First-principles data

At the HISS level, Nb$_{3}$Si$_{5}$As (C2, monoclinic) shows a lowest optical phonon at the zone centre (negative if imaginary) of 156.5 cm⁻¹. At the PBEsol level, XA-type CoFe$_{2}$Si shows a volume of 10.6 Å³/atom. At the PBEsol level, Cu$_{2}$NiSc$_{3}$ (P4/mmm, tetragonal) shows a resistivity at 300 K of 20.6 μΩ cm. At the HSE06 level, Ta$_{5}$ZrC$_{6}$ (P$\bar{3}$m1, trigonal) shows a density of states within about 0.4 eV of the Fermi level of 0.245 states/eV per atom. According to M06-SX, AlPd$_{2}$Hf (I4/mmm, tetragonal) has a density of states within about 0.4 eV of the Fermi level of 0.374 states/eV per atom. At the PBEsol level, Mo2Ru4AgAl (R-3m) (-3.6% uniaxial strain along [0001]) shows a lowest optical phonon at the zone centre (negative if imaginary) of 112.4 cm⁻¹. According to WC, In$_{4}$AuPd (P4/mmm, tetragonal) has a density of states within about 0.2 eV of the Fermi level of 0.343 states/eV per atom. At the optB86b-vdW level, AgPt$_{3}$ (I4/mmm, tetragonal) shows a density of states within about 0.2 eV of the Fermi level of 1.328 states/eV per atom and a mean Fermi velocity of 2.739 10⁵ m/s. At the rVV10 level, V$_{3}$S$_{3}$SeTe$_{2}$ (Cm, monoclinic) shows a formation energy of -0.68 eV/atom. According to PBEsol, TaSi$_{4}$C$_{5}$ (P3m1, trigonal) has a lowest optical phonon at the zone centre (negative if imaginary) of 57.79 cm⁻¹. At the PBEsol+DMFT level, NbHf$_{3}$N$_{4}$ (Pmm2, orthorhombic) shows a largest lasting moment of a d shell in the paramagnet of 0.118 μB, a largest instantaneous moment of a d shell of 1.572 μB and a mass enhancement of the quasiparticles of 1.027. According to r2SCAN, Cu$_{2}$NaK$_{3}$As$_{2}$ (Pm, monoclinic) has a formation energy of -0.44 eV/atom. According to MS1, TiW$_{2}$Si$_{2}$C$_{5}$ (R3m, rhombohedral) (+3% uniaxial strain along [0001], other dimensions held) has a density of states within about 0.2 eV of the Fermi level of 0.333 states/eV per atom. At the r2SCAN level, scheelite-type WCaO$_{4}$ (-1% uniaxial strain along [001]) (remark: without LO-TO splitting) shows a highest zone-center phonon of 926 cm-1. Measurements on unstrained WCaO4 (scheelite, I41/a) find a highest zone-centre phonon of 912 cm⁻¹ (single crystal, Raman, Ag mode). According to PBEsol, TaNbSi (Fmmm) (remark: without LO-TO splitting) has a highest zone-center phonon of 429 cm-1. According to PBEsol, ZnHgCdSnS$_{4}$ (Pm, monoclinic) has a lowest optical phonon at the zone centre (negative if imaginary) of 25.17 cm⁻¹, a mean electronic relative permittivity of 6.673 and a long-wavelength refractive index (mean over directions) of 2.583. According to PET-OMAD-S (machine-learned potential), Zr2InAs (R3m) has a lowest optical phonon at the zone centre (negative if imaginary) of 84.64 cm⁻¹. At the r2SCAN level, Pd$_{4}$Y$_{3}$LaO$_{10}$ (Pm, monoclinic) (-2.4% biaxial strain in the (001) plane) shows a lowest optical phonon at the zone centre (negative if imaginary) of 92.60 cm⁻¹, a mean electronic relative permittivity of 6.476 and a long-wavelength refractive index (mean over directions) of 2.545. According to r2SCAN, CrCuO$_{2}$ (Cmcm, orthorhombic) (at 6 GPa) has a highest zone-centre vibration of the computed cell of 771.4 cm⁻¹ and a largest spin moment on one atom of 2.519 μB. In experiments on CrCuO2 (R-3m), the ordered moment is 2.8 μB (for Cr, give or take 0.2, the largest moment of an elliptical helix, at 5 K, by neutron diffraction, on a single crystal). At the PBEsol level, Zn$_{4}$KP$_{2}$As (P4/mmm, tetragonal) shows a bulk modulus of 41 GPa. At the PBEsol level, ZrBaAsPO$_{8}$ (Cm, monoclinic) (-1.6% biaxial strain in the (001) plane) shows a volume of 15.1 Å³/atom. According to MACE-MPA-0 (machine-learned potential), WTi4C5 (P-6m2) has an elastic constant C44 of 16.57 GPa and a Poisson's ratio (Hill average) of 0.395. At the HSE06 level, Be2Cd2STe3 (Pmm2) shows a calculated smallest direct gap of 1.911 eV. At the HSEsol level, AlIrTa (Imma, orthorhombic) (remark: without LO-TO splitting) shows a highest zone-center phonon of 555 cm-1.